WC predicts that BiLiKRb [P2₁/m] has a volume per atom of 38.4 Å3/atom.

MACE-MPA-0 (machine-learned potential) predicts that Sn3SSeTe [I4mm] has a volume per atom of 29.0 Å3/atom.

PBEsol predicts that In₂Ag₂SeSTe₂ [P1] has a volume per atom of 29.0 Å3/atom.

As measured, unstrained WO3 (P21/c) has a volume of 13.24 Å³/atom (diffraction). PBEsol predicts that WO3 [Pbcn] (+0.5% uniaxial strain along [100]) has a volume per atom of 13.7 Å3/atom.

HSE06 gives PtRh2Cd [Cmmm] a volume per atom of 15.1 Å3/atom.

PET-OMAD-S (machine-learned potential) gives NbLuGe₄ [Amm2] a volume per atom of 17.7 Å3/atom.

PET-OMAD-S (machine-learned potential) gives BeHgS2 [P-4m2] a volume per atom of 19.0 Å3/atom.

r²SCAN predicts that Zn2Hg4Se5Te [P3m1] has a volume per atom of 28.2 Å3/atom.

PET-OMat-S (machine-learned potential) predicts that Zn₂Mg₃O₅ [I4/mmm] (pressure: 6 GPa) has a volume per atom of 9.5 Å3/atom.

In experiments on BeO (P63mc), the volume is 6.90 Å³/atom (diffraction). MS-B86bl predicts that BeO [F-43m] has a volume per atom of 7.0 Å3/atom.

When AlMnGe (P4/nmm) is measured, the volume is 15.15 Å³/atom (diffraction). PBEsol gives C38-type AlMnGe a volume per atom of 14.4 Å3/atom.

MACE-MPA-0 (machine-learned potential) gives CoGe₂ [Fm3̄m] a volume per atom of 15.1 Å3/atom.

HSE06 gives Pt₅Rh [C2/m] (+2.4% strain applied along the [100] axis) a volume per atom of 14.9 Å3/atom.

PBEsol predicts that InZn₂CoMg₂ [C2/m] has a volume per atom of 16.4 Å3/atom.

r²SCAN gives Ni₃Si [I4/mmm] a volume per atom of 10.4 Å3/atom.

B3PW91 predicts that ZnBe₂MgS₄ [P4̄2m] has a volume per atom of 17.7 Å3/atom.

r²SCAN gives TiW2 [P-3m1] a volume per atom of 15.9 Å3/atom.

r²SCAN predicts that W₃Ta₂Ti [Amm2] has a volume per atom of 16.6 Å3/atom.

MACE-MPA-0 (machine-learned potential) gives ZnMgO₂ [Pmn2₁] a volume per atom of 12.8 Å3/atom.

PBEsol predicts that AlGa₅Sb₆ [C222] has a volume per atom of 28.6 Å3/atom.

PET-OMat-S (machine-learned potential) gives Ir₂YCa [P4/mmm] a volume per atom of 20.1 Å3/atom.

LDA predicts that ZnPt₂Sc [I4/mmm] (-2.25% strain applied along the [100] axis) has a volume per atom of 14.8 Å3/atom.

LDA predicts that InCuY [P6̄2m] has a volume per atom of 19.5 Å3/atom.

PET-OMat-S (machine-learned potential) gives SrAs₂O₆ [P3̄1m] a volume per atom of 13.0 Å3/atom.